rutile (TiO2), (101) face, 12.5 Å thin film by HSE06 -> conduction band minimum below the vacuum level 4.20 eV [experimental value: TiO2 (rutile, P42/mnm): electron affinity 4 eV (single crystal, derived from Au barrier height, assuming effective mass 9 m0, Au Schottky barrier)]
Zn3SO2 (space group Cmc2_1), (110) face, 10.2 Å thin film by AM05 -> ionization potential 6.29 eV
TaS2, nanosheet, biaxially strained in-plane by +4% by WC -> electron work function 6.22 eV
Sn3SSe5 (space group Cm) by LDA -> conduction-band effective mass 0.31 m0
HgPt2Fe (space group P4/mmm) by SevenNet-0 (machine-learned potential) -> lowest zone-center optical phonon frequency (negative if imaginary) 34.63 cm⁻¹
C54 TiSi2 (space group Fddd), neutral Ti vacancy, 36-atom cell, Si-rich by SevenNet-0 (machine-learned potential) -> defect formation enthalpy ΔH_f 1.14 eV
Pd7Li (space group Fm-3m), neutral V_Pd center (next to 2 Li and 10 Pd), 32-atom host supercell by PBEsol (remark: doubtful) -> density of states within about 0.4 eV of the Fermi energy 1.134 states/eV per atom
CdPb3Se2Te2 (space group R-3m) by PBE0 -> calculated largest eigenvalue gap in the neighborhood of the Fermi level 1.518 eV, calculated occupied-unoccupied gap 1.518 eV
2H-CuScO2 (space group P6_3/mmc) by HSE06 -> calculated smallest direct gap 3.842 eV [experimental value: CuScO2 (3-layer polytype, R-3m): optical gap 3.88 eV (powder, UV-vis absorption spectra)]
SnSi4C5 (space group R3m), neutral Si vacancy (site 4 of 4), 40-atom cell by PBEsol -> average outward relaxation of the first-neighbor shell around the defect 0.274 angstrom, largest atomic shift in the host crystal 0.325 angstrom
211 MAX phase AlZr2C, P_C center, 1 out of 8 by PBEsol -> density of states within about 0.4 eV of the Fermi energy 0.420 states/eV per atom
ZrSiO4 (space group I-4m2), (100) face, 7.4 Å thin film by PBE -> ionization potential 5.78 eV
SnSi3C2Ge2 (space group R3m), Bi_Sn center, 1 out of 4 by PBEsol -> lattice parameter along the a axis 3.635 angstrom, unit-cell edge length c 36.15 angstrom, average of the 3 shortest interatomic distances from the doping site 2.333 angstrom, per-atom volume change ΔV/V_0 1.906 %
GaAs (space group R-3m), (0001) face, 13.3 Å thin film by PET-OMAD-S (machine-learned potential) -> surface energy 0.94 J/m² [experimental value: GaAs (zinc-blende, F-43m): surface energy 0.86 J/m² ((110) face)]
BiSbSe2Te (space group C2/m) by SevenNet-0+D3(BJ) (machine-learned potential) (remark: without LO-TO splitting) -> highest Γ-point phonon frequency 174 cm⁻¹ [experimental value: BiSbSe2Te (alloy, R-3m): highest zone-centre phonon 186.6 cm⁻¹ (5 K, Raman)]
AlIn2As3 (space group P3m1), neutral V_As center (site 1 of 6), 48-atom host supercell by r²SCAN (remark: doubtful) -> total spin magnetic moment of the cell 0.956 Bohr magnetons
Pb3SnGe2P6 (space group P31m) by PBE+D3(BJ) -> ΔE_f 0.13 eV per atom
ZrAg (space group R-3m) by PBEsol -> density of states within about 0.4 eV of the Fermi energy 0.904 states/eV per atom
half-Heusler MnNiSb (space group F-43m), Zn_Ni center, 1 out of 8 by PBE -> density of states within about 0.4 eV of the Fermi energy 0.309 states/eV per atom, electron spin polarization in an energy window around E_F 43.20 %, total spin magnetic moment of the cell 33.99 Bohr magnetons, highest spin moment of any atom 3.831 Bohr magnetons
WMoO6 (space group Amm2), sheet, 2 layers by LDA (remark: doubtful) -> electron work function 8.26 eV
RuZrSr2O6 (space group I4/m), F_O center (6-fold site), 16.7% F-doped by r²SCAN -> lattice parameter along the a axis 5.715 angstrom, unit-cell edge length c 8.222 angstrom, average of the 2 shortest interatomic distances from the doping site 2.213 angstrom, per-atom volume change ΔV/V_0 2.954 %
TaNbO5 (space group Cm), (010) surface, 3.8 Å film by PBEsol -> conduction band minimum below the vacuum level 3.99 eV
PbSiGe2 (space group R3m), neutral H_i center, 28-atom host supercell, chemical potentials taken from the elemental phases by r²SCAN (remark: doubtful: it includes the strain energy of another functional's geometry) -> defect formation enthalpy ΔH_f 0.83 eV
ordered Ge0.4Si0.6 (space group Cm), neutral V_Si center (site 3 of 6), Si-rich case, periodic cell with 30 atoms by LDA (remark: doubtful: it includes the strain energy of another functional's geometry) -> defect formation enthalpy ΔH_f 3.50 eV
Hf4CN3 (space group Cmmm), neutral V_Hf center (next to 1 C and 5 N), 32-atom host supercell by rev-vdW-DF2 -> density of states within about 0.4 eV of the Fermi energy 0.212 states/eV per atom
ordered SnSe0.5Te0.5 (space group R-3m), (11-20) face, 4.3 Å thin film by PBEsol -> conduction band minimum below the vacuum level 3.76 eV
TaWCSi (space group P-1), neutral W-on-Si antisite, under +1.2% of biaxial strain in the (001) plane (on the ordered crystal's own axes), 24-atom cell by PBEsol -> density of states within about 0.4 eV of the Fermi energy 0.439 states/eV per atom
AlY2ScO6 (space group P-6m2), (11-20) face, 5.3 Å thin film by MACE-MPA-0 (machine-learned potential) -> surface energy 1.07 J/m²
Ca6AsNSb2 (space group Fm-3m) by PBEsol -> direction-averaged hole mass m_h (harmonic mean) 0.155 m0, Voigt–Reuss–Hill shear modulus 33.26 GPa, Young's modulus E in the Hill approximation 81.27 GPa, highest Γ-point phonon frequency of the simulation cell 391.8 cm⁻¹, isotropic Poisson ratio (VRH) 0.222, longitudinal acoustic velocity (polycrystalline average) 5.091 km/s
GeSiO4 (space group P-421m), (100) surface, 8.6 Å film by vdW-DF-C09 -> ionization potential 8.39 eV
Sn3S2Se4 (space group P3m1), Br_Se center (site 4 of 4), 1 out of 16 by PBE+D3(BJ) -> lattice parameter along the a axis 3.788 angstrom, unit-cell edge length c 18.00 angstrom, average of the 3 shortest interatomic distances from the doping site 2.892 angstrom, per-atom volume change ΔV/V_0 0.358 %
SnSi2 (space group I-4m2) by r²SCAN -> lattice parameter along the a axis 4.107 angstrom, unit-cell edge length c 17.51 angstrom, volumetric mass density 3.934 g/cc, mean distance to the closest neighbouring atom 2.493 angstrom, shortest distance between non-H atoms 2.419 angstrom